{"compound": "Ag3(AsO4)2", "space_group": "P1", "method": "r2SCAN", "enthalpy of formation [eV/atom]": -0.70}
{"compound": "NiWO4", "space_group": "C2/m", "experimental value": "NiWO4 (monoclinic wolframite, P2/c): bulk modulus 137 GPa (powder, high-pressure synchrotron XRD)", "method": "r2SCAN+U", "modulus of rigidity (G) [GPa]": 55.6, "modulus of elasticity in tension [GPa]": 148, "Poisson's ratio (μ)": 0.33, "calculated density [g/cm^3]": 6.84, "bulk modulus under hydrostatic loading [GPa]": 145, "universal anisotropy index A^U": 0.44}
{"compound": "GdK2O8RbTa2", "space_group": "P-3m1", "method": "HSE06", "calculated smallest valence-to-conduction band separation at the same k-point [eV]": 5.84, "calculated band gap with SOC [eV]": 5.76}
{"compound": "B2HfTa", "space_group": "Amm2", "method": "r2SCAN", "second-order elastic constant C11 [GPa]": 520, "second-order elastic constant C12 [GPa]": 137, "second-order elastic constant C13 [GPa]": 138, "second-order elastic constant C22 [GPa]": 471, "second-order elastic constant C23 [GPa]": 138, "second-order elastic constant C33 [GPa]": 399}